- hexagonal BN: TPSS computed lowest direct band-gap energy E_dir 3.702 eV; vs experiment: BN (hexagonal (h-BN), P63/mmc): smallest direct gap 6.4 eV (film, 300 K, photocurrent spectroscopy)